Computed values

Task: estimate the PBEsol result for Hf4Mn (space group Ibam) (-1% biaxial strain in the (001) plane).
Answer: theoretical energy band gap 0.00 eV

Task: estimate the B3LYP+SOC result for C4H9NO2Se (space group P-1) (under 6 GPa pressure).
Answer: theoretical energy band gap 5.06 eV

Task: estimate the AM05 result for Sc4Pt3In (space group R-3m).
Answer: N(E) within ~0.2 eV of EF 0.678 states/eV per atom

Task: estimate the r2SCAN+rVV10 result for SrPtO3 (space group P6_3/mmc).
Answer: formation energy per atom -1.66 eV atom⁻¹

Task: estimate the PBEsol result for RbKNaSb (space group P6_3mc).
Answer: K0 14 GPa

Q: What does HSE06+D3 give for S (space group C2/c)?
A: The cell volume per atom is 27.1 Å3/atom.
In experiments on it, the volume is 25.31 Å³/atom (163 K, diffraction).

Q: What does MACE-MPA-0 (machine-learned potential) give for In4AlAs3Sb2 (space group Imm2)?
A: The cell volume per atom is 30.8 Å3/atom.

Q: What does HSE06 give for Lu4Sc2CoO12 (space group P1) (remark: doubtful: it includes the strain energy of another functional's geometry)?
A: The formation energy per atom is -2.90 eV atom⁻¹.

Q: What does PBEsol give for Co8InSiAl6 (space group Fmmm) (↑↓↑↓ spin stacking of (010) planes) (remark: doubtful)?
A: The net magnetic moment μ is 0.00 μB per atom.

Q: What does HSE06 give for Sr2Y4Au4ZnAgIn6 (space group Imm2) (with the lattice vectors of Ca2Y4Au4ZnAgIn6)?
A: The theoretical energy band gap is 0.00 eV.

Q: What does PET-MAD-S 1.6 (machine-learned potential) give for Mg3Cd2HgTe6 (space group Cm) ([100] axis strained uniaxially by +3%)?
A: The cell volume per atom is 34.8 Å3/atom.

Task: estimate the LDA result for CrNbO3 (space group R-3c).
Answer: net magnetic moment μ 0.91 μB per atom

Task: estimate the PBEsol result for Co5PtPdNi3 (space group Amm2).
Answer: formation energy per atom 0.01 eV atom⁻¹

Q: What does r2SCAN give for V8Al (space group Immm)?
A: The a is 3.041 Å, the cell parameter along the b axis is 8.958 Å, the lattice parameter c is 8.960 Å, the mass density is 5.912 g/cm^3 and the mean nearest-neighbor separation is 2.546 Å.

Task: estimate the PBEsol result for MnGa2 (space group P4/mmm).
Answer: cell volume per atom 15.3 Å3/atom

Q: What does HSE06 give for CoPt3 (space group P4/nmm) (remark: doubtful: it includes the strain energy of another functional's geometry)?
A: The formation energy per atom is -0.10 eV atom⁻¹.

Q: What does r2SCAN give for La2Ta2C3 (space group C2/m)?
A: The formation energy per atom is -0.46 eV atom⁻¹.

Task: estimate the r2SCAN result for CrTi2SiC4 (space group P3m1).
Answer: mass density 3.901 g/cm^3, mean nearest-neighbor separation 1.945 Å, a 3.246 Å, lattice parameter c 10.44 Å and average Cr-site bond length (4 nearest neighbors) 1.962 Å

Task: estimate the PBEsol+DMFT result for V3Mn3Sb2 (space group R32).
Answer: largest screened d-shell local moment in the paramagnetic phase 0.709 μB, highest instantaneous on-site magnetic moment of the d electrons 2.150 μB and mass enhancement factor 1.653

Task: estimate the r2SCAN result for 3R-copper indium oxide (+3.38% [0001]/[11-20] shear strain).
Answer: electron effective mass 0.51 m₀

Q: What does r2SCAN give for Cd3Zn2S5 (space group I-4m2)?
A: The theoretical energy band gap is 1.82 eV.

Task: estimate the r2SCAN result for Ti2VPtN (space group P4/mmm) (biaxially strained by -1.5% in the (110) plane).
Answer: strain component in the direction normal to (110) 1.135 %

Task: estimate the r2SCAN0 result for C6H8N2O2 (space group P2_1/c) ((010) plane strained biaxially by +2%, remaining dimensions unchanged).
Answer: theoretical lowest direct band-gap energy E_dir 4.259 eV

Task: estimate the r2SCAN result for a two-dimensional structure of argentous fluoride (both in-plane lattice constants changed by -2%).
Answer: conduction band minimum below the vacuum level 6.03 eV

Task: estimate the HSE06+BSE result for NaZrPO5 (space group C2/c).
Answer: median optical excitation energy 9.020 eV

Task: estimate the CHGNet 0.3.0 (machine-learned potential) result for Zr5Te4 (space group I4/m) (under uniaxial strain of +3% in the [100] direction, other dimensions fixed).
Answer: E_strain 4.804 meV/atom and applied uniaxial stress (σ > 0 for tension) 1.942 GPa

Task: estimate the r2SCAN+D3(BJ) result for ZrPtSe2Te2 (space group P-3m1).
Answer: N(E) within ~0.2 eV of EF 0.268 states/eV per atom

Q: What does TM give for Ti2Pt6B (space group Fm-3m)?
A: The formation energy per atom is -0.56 eV atom⁻¹.

Task: estimate the PBE0 result for Ga6PAs5 (space group R3).
Answer: theoretical energy band gap 2.14 eV

Q: What does SevenNet-l3i5 (machine-learned potential) give for SmRh3B (space group Pm-3m)?
A: The formation energy per atom is -0.75 eV atom⁻¹.

Task: estimate the r2SCAN result for SrAuSn2 (space group Cmcm).
Answer: a 4.708 Å, cell parameter along the b axis 20.30 Å, lattice parameter c 4.636 Å, mass density 7.827 g/cm^3 and mean nearest-neighbor separation 2.930 Å

Q: What does vdW-DF-cx give for InAl2 (space group P-3m1) (-1% biaxial strain in the (0001) plane)?
A: The N(E) within ~0.2 eV of EF is 0.417 states/eV per atom and the mean carrier speed at the Fermi energy is 12.92 10⁵ m/s.